Experimentally, Co4N (Pm-3m) has an ordered moment of 1.75 μB (film, for Co, 17 K, polarised neutron reflectivity at 0.5 T).
Task: estimate the r2SCAN+SOC result for γ′-tetracobalt nitride.
Answer: D(E) averaged from about 0.2 eV below to about 0.2 eV above EF 0.993 states/eV per atom, largest on-site spin moment 2.082 Bohr magnetons and highest atom-resolved orbital moment mL in absolute value 0.078 Bohr magnetons

Task: estimate the PBEsol+SOC result for B19 PtNb (+1.8% [010]/[001] shear strain).
Answer: D(E) averaged from about 0.2 eV below to about 0.2 eV above EF 0.867 states/eV per atom and mean Fermi velocity ⟨vF⟩ 3.860 10⁵ m/s

Task: estimate the r2SCAN result for AlBNP [Pmm2, #25].
Answer: D(E) averaged from about 0.2 eV below to about 0.2 eV above EF 0.150 states/eV per atom and mean Fermi velocity ⟨vF⟩ 8.880 10⁵ m/s

Task: estimate the LDA result for GaCuHf2 [Amm2, #38].
Answer: D(E) averaged from about 0.2 eV below to about 0.2 eV above EF 0.943 states/eV per atom and mean Fermi velocity ⟨vF⟩ 3.223 10⁵ m/s

Task: estimate the optPBE-vdW result for In2BNP2 [Cm].
Answer: D(E) averaged from about 0.2 eV below to about 0.2 eV above EF 0.049 states/eV per atom

Task: estimate the PBEsol result for PtScP [P-6m2, #187].
Answer: D(E) averaged from about 0.2 eV below to about 0.2 eV above EF 0.414 states/eV per atom, mean Fermi velocity ⟨vF⟩ 5.305 10⁵ m/s, polycrystalline shear modulus in the Voigt-Reuss-Hill approximation 46.15 GPa, VRH Young's modulus 125.2 GPa, C11 281.6 GPa and C12 215.8 GPa

Q: What does HSE06 give for CrV2Nb3 [Cmmm, #65]?
A: The D(E) averaged from about 0.2 eV below to about 0.2 eV above EF is 0.856 states/eV per atom.

Task: estimate the SCAN result for Al2PtPd [P4/mmm] (on the lattice of Mg2PtPd).
Answer: D(E) averaged from about 0.2 eV below to about 0.2 eV above EF 0.394 states/eV per atom and mean Fermi velocity ⟨vF⟩ 7.029 10⁵ m/s

Task: estimate the PBEsol result for rock-salt NbC [Fm-3m] (+5.4% shear strain between [110] and [001]).
Answer: D(E) averaged from about 0.2 eV below to about 0.2 eV above EF 0.362 states/eV per atom, mean Fermi velocity ⟨vF⟩ 8.005 10⁵ m/s, total energy per atom referenced to zero strain 17.34 meV atom⁻¹ and shearing stress 9.524 GPa

Q: What does LDA give for TaZrS3Te [P3m1]?
A: The D(E) averaged from about 0.2 eV below to about 0.2 eV above EF is 0.568 states/eV per atom.

Q: What does optB86b-vdW give for In3Ir2TiZr2 [Amm2, #38] (remark: doubtful)?
A: The D(E) averaged from about 0.2 eV below to about 0.2 eV above EF is 0.374 states/eV per atom.

Q: What does r2SCAN give for rock-salt zirconium(IV) carbide (+1% strain applied along the [111] axis)?
A: The D(E) averaged from about 0.2 eV below to about 0.2 eV above EF is 0.133 states/eV per atom, the total energy per atom referenced to zero strain is 1.644 meV atom⁻¹ and the uniaxial tensile stress (negative in compression) is 4.041 GPa.

Task: estimate the LDA result for Ca5Mg [P-62m] (remark: doubtful: the average over energy may be far from the value at the Fermi level itself, and can even change the other way).
Answer: D(E) averaged from about 0.2 eV below to about 0.2 eV above EF 1.027 states/eV per atom

Q: What does PBEsol give for Rh2Nb [P63/mmc, #194]?
A: The D(E) averaged from about 0.2 eV below to about 0.2 eV above EF is 0.996 states/eV per atom, the polycrystalline shear modulus in the Voigt-Reuss-Hill approximation is 71.51 GPa, the VRH Young's modulus is 196.4 GPa, the C11 is 412.3 GPa, the C12 is 229.8 GPa and the C13 is 157.8 GPa.

Q: What does PBEsol give for Sc2HfSe4 [Cmmm] (on the lattice of Sc2HfS4)?
A: The D(E) averaged from about 0.2 eV below to about 0.2 eV above EF is 0.404 states/eV per atom.

Q: What does BLYP give for SnNiSb [F-43m, #216]?
A: The D(E) averaged from about 0.2 eV below to about 0.2 eV above EF is 0.684 states/eV per atom and the mean Fermi velocity ⟨vF⟩ is 6.304 10⁵ m/s.

Q: What does HSE03 give for AlCdIr2 [P4/mmm, #123]?
A: The D(E) averaged from about 0.2 eV below to about 0.2 eV above EF is 0.234 states/eV per atom, the mean Fermi velocity ⟨vF⟩ is 9.536 10⁵ m/s, the polycrystalline shear modulus in the Voigt-Reuss-Hill approximation is 97.42 GPa, the VRH Young's modulus is 252.0 GPa, the C11 is 333.9 GPa and the C12 is 133.5 GPa.

Q: What does r2SCAN give for scandium disilicide [P6/mmm, #191]?
A: The D(E) averaged from about 0.2 eV below to about 0.2 eV above EF is 0.594 states/eV per atom, the mean Fermi velocity ⟨vF⟩ is 6.401 10⁵ m/s, the free-carrier plasma energy averaged over all directions is 6.769 eV, the unscreened plasma energy in the basal plane is 7.312 eV, the unscreened plasma frequency along c is 5.524 eV and the (ρλ)_avg over directions is 7.859 10⁻¹⁶ Ω m².

Q: What does PBEsol give for Sn4PdPt [P4/mmm, #123]?
A: The D(E) averaged from about 0.2 eV below to about 0.2 eV above EF is 0.361 states/eV per atom.

Task: estimate the HSE06 result for Ni2Cu4Ti2B [I4/mmm, #139].
Answer: D(E) averaged from about 0.2 eV below to about 0.2 eV above EF 0.711 states/eV per atom

Q: What does WC give for AgGeSb [P63mc] (on the lattice of NaGeSb)?
A: The D(E) averaged from about 0.2 eV below to about 0.2 eV above EF is 0.342 states/eV per atom.

Q: What does PBEsol+SOC give for Mo5Ta [Cmmm, #65]?
A: The D(E) averaged from about 0.2 eV below to about 0.2 eV above EF is 0.522 states/eV per atom.

Q: What does rVV10 give for HfTiCAs [P-6m2, #187]?
A: The D(E) averaged from about 0.2 eV below to about 0.2 eV above EF is 0.662 states/eV per atom.

Q: What does LDA give for 1T-tantalum(IV) selenide [P-3m1, #164]?
A: The D(E) averaged from about 0.2 eV below to about 0.2 eV above EF is 0.475 states/eV per atom and the mean Fermi velocity ⟨vF⟩ is 5.923 10⁵ m/s.